Calculated properties

InSb2Se3 in P-1 by r²SCAN+rVV10 -> net moment 0.00 μB per atom
chalcopyrite ZnSnP2 in I-42d by r²SCAN+rVV10 -> volume 22.4 Å³ per atom
Hg2SiSe2S2 in C2 by hybrid DFT (HSE06) -> calculated band gap 1.75 eV
YTiSi in F-43m by DFT (r2SCAN) -> bulk modulus 76 GPa
ThNi2Al in P63/mmc by DFT (r2SCAN) -> density 8.95 g/cm³, energy above competing phases -7 meV/atom, cohesive energy 5.28 eV/atom, states at Fermi level 0.68 per eV per atom
Fe7Ni2 in P-3m1 by DFT (r2SCAN) -> volume 11.6 Å³ per atom
Ti4C3O in R-3m, (0001) surface by DFT (r2SCAN) -> work function 4.45 eV
wurtzite-stannite Cu2ZnSiS4(010) by r²SCAN+rVV10 -> ionization potential 5.11 eV
AgCd2AlS4(110) in I-42m by r²SCAN+rVV10 -> surface energy 0.65 J/m²
BaGd2NiO5(011) in Immm by r²SCAN+U -> surface energy 1.07 J/m²
Th2IrAu in R-3m by DFT (r2SCAN) -> shear modulus 12 GPa, Young's modulus 35 GPa
YFeO3 in R-3c by DFT (r2SCAN) -> largest atomic moment 3.80 μB, magnetisation 0.00 T, lead of parallel spins over the best other order -307 meV per magnetic atom [experiment: YFeO3 (Pnma): saturation magnetisation = 0.0105 T (orthoferrite, weak net moment)]
rock-salt GaN by DFT (r2SCAN) -> bulk modulus 244 GPa [experiment: bulk modulus = 208 GPa (NaCl type, bulk material, high-pressure phase, high-pressure X-ray diffraction)]
K6CdF8 in Fm-3m by evGW0 -> calculated band gap 9.53 eV
V2Ru3In in P4/mmm by DFT (PBEsol) -> density 10.13 g/cm³, energy above competing phases -6 meV/atom, states at Fermi level 0.92 per eV per atom
Ti8CN7 in Fm-3m by DFT (r2SCAN) -> calculated band gap 0.00 eV
Co5Al6 in P-3m1 by DFT (r2SCAN) -> shear modulus 108 GPa, Young's modulus 262.3 GPa
double perovskite Ca2CoTeO6, transition: Néel by HSE06 fit to orders, Monte Carlo -> Néel temperature by the fit to orders in HSE06 9 K [experiment: Néel temperature = 10 K (on a powder)]
rhombohedral Ca3SiO5 in R3m by DFT (r2SCAN) -> energy of formation -3.25 eV per atom [experiment: formation enthalpy = -700.6 kcal/mol (hatrurite)]
MgGa2Te2S2 in R-3m by r²SCAN+rVV10 -> energy of formation -0.87 eV per atom
Pd4InSi in Pmc21, (011) surface by DFT (r2SCAN) -> surface energy 1.43 J/m²
In3CrO6 in Ia-3, (110) surface by DFT (r2SCAN) -> surface energy 1.39 J/m²
CaB4O6F2 in P-1 by hybrid DFT (HSE06) -> calculated least direct gap 7.99 eV
spinel Ni2CoO4 in Fd-3m by DFT (r2SCAN) -> energy of formation -1.23 eV per atom